First-principles data

Compound, Space group, Case, observed, Method, Remark, Result
LaAsO4, I41/amd, "-3% biaxial strain in the (001) plane, other dimensions held", -, HSE06+BSE, doubtful, binding energy of the lowest direct exciton 0.839 eV; refractive index at 589 nm with excitons 1.913
FePt2Mn intermetallic, #47, -, -, DFT-PBEsol, not the ground state, bulk modulus 185 GPa
hafnium tin selenide Hf2Sn3Se10, #12, "biaxial ε∥ = +0.75%, (001) plane", -, rev-vdW-DF2, -, volume 26 Å³/atom
Y5Cu4Ga intermetallic, #123, under 2 GPa, -, MACE-MPA-0 (machine-learned potential), -, volume 21 Å³/atom
C4HN5, #14, -, "a = 6.016, b = 11.217, c = 7.562 Å (single crystal, 200 K, single-crystal X-ray diffraction, on the paper's own axes)", r²SCAN+D3(BJ), -, lattice constant a 5.981 Å; lattice constant b 10.93 Å; lattice constant c 7.514 Å; density 1.615 g/cm³; mean distance to the nearest neighbour 1.196 Å; β of the conventional cell 94.08 °
URuGa5 intermetallic, #123, under +2.4% shear between [110] and [001], -, DFT-PBEsol, not the ground state, mean distance to the nearest neighbour 2.620 Å; shortest distance from U to its first shell of neighbours 2.909 Å; longest distance from U to its first shell of neighbours 3.334 Å
CaF2-type PtAl2, -, uniaxial [111] strain of +2%, unstrained PtAl2 (Fm-3m): volume 17.20 Å³/atom (diffraction), LAK, -, volume 17 Å³/atom
Fe2Ni7 intermetallic, #189, -, -, r²SCAN-L, -, net magnetic moment 1.1 μB/atom
cubic GaN, -, uniaxial [110] strain of -0.8%, "unstrained GaN (zincblende, F-43m): electron mass 0.15 m_e", DFT-PBEsol, -, mean electron effective mass 0.16 m_e
MnGeN2, R-3m, -, "MnGeN2 (phase not stated): ordered moment 4.8 μB (for Mn, 4.2 K)", v2-sregTM, not the ground state, density of states within about 0.4 eV of the Fermi level 0.274 states/eV per atom; largest spin moment on one atom 2.674 μB
zinc tin arsenide ZnSnAs2, #38, -, "ZnSnAs2 (I-42d): transverse speed of sound 2.49 km/s; ZnSnAs2 (chalcopyrite, I-42d): Debye temperature 271 K (calorimetric, 0 K value, low-temperature specific heat)", PET-OMAD-S (machine-learned potential), -, transverse speed of sound in a polycrystal 2.197 km/s; elastic Debye temperature 249.4 K
NiRu3Co2 intermetallic, #38, -, -, DFT-r2SCAN, -, volume 12 Å³/atom
Ag2CdSnTeS2Se, Cm, -, -, SOGGA, -, volume 26 Å³/atom
molybdenum nitride MoN, #194, "biaxial ε∥ = -1%, (11-20) plane", "unstrained MoN (hexagonal, ordered, P63mc): band gap 0 eV (a metal, no gap)", DFT-HSE06, -, calculated band gap 0.0 eV
barium bismuth niobium oxide Ba2BiNbO6, #12, -, -, WC, doubtful, hole mass (harmonic mean over directions) 0.407 m_e
B6PBi3Sb2, #156, -, -, vdW-DF2, -, formation energy 0.6 eV/atom
AgCo4Ni3 intermetallic, #156, "biaxial ε∥ = -2.25%, (0001) plane", -, HSEsol, -, calculated band gap 0.0 eV
ScTiRu6B, P4/nmm, -, -, DFT (LDA), doubtful: it includes the strain energy of another functional's geometry, formation energy -0.3 eV/atom
Ni4Au5 intermetallic, #139, -, -, EAM (force field), -, shear modulus (Hill average) 34.23 GPa; Young's modulus (Hill average) 95.20 GPa; elastic constant C11 201.4 GPa; elastic constant C12 104.8 GPa; elastic constant C13 134.7 GPa; elastic constant C33 155.7 GPa
zinc copper sulfide Zn3CuS4, #215, uniaxial [111] strain of +1%, -, PBEsol+DMFT, -, largest lasting moment of a d shell in the paramagnet 0.055 μB; largest instantaneous moment of a d shell 0.462 μB; mass enhancement of the quasiparticles 1.028
InAl3Sb2As2, #160, -, -, DFT-r2SCAN, -, formation energy -0.3 eV/atom
tin mercury zinc telluride SnHg2ZnTe4, #160, -, -, DFT-r2SCAN, -, mean electron effective mass 0.10 m_e
Ti2CuAl2 intermetallic, #160, uniaxial [0001] strain of +1%, -, DFT-PBEsol, -, "density of states within about 0.2 eV of the Fermi level 0.831 states/eV per atom; energy relative to the unstrained cell 1.039 meV/atom; uniaxial stress, positive in tension 2.038 GPa"
CaZn2O3, I-4m2, -, -, MACE-MPA-0 (machine-learned potential), -, bulk modulus 96 GPa